Calculated properties

* delafossite copper tantalum nitride [R-3m, rhombohedral]: r²SCAN static dielectric constant 137.6
* Na2PdO3 [C2/m, monoclinic]: r²SCAN static dielectric constant 10.4
* potassium molybdate(VI) [C2/m, monoclinic]: r²SCAN static dielectric constant 7.2; vs lab value: static permittivity = 6.37 (at room temperature, by microwave dielectric resonance, on a polycrystal)
* Ba2NdAlO5 [P2_1, monoclinic]: r²SCAN static dielectric constant 22.1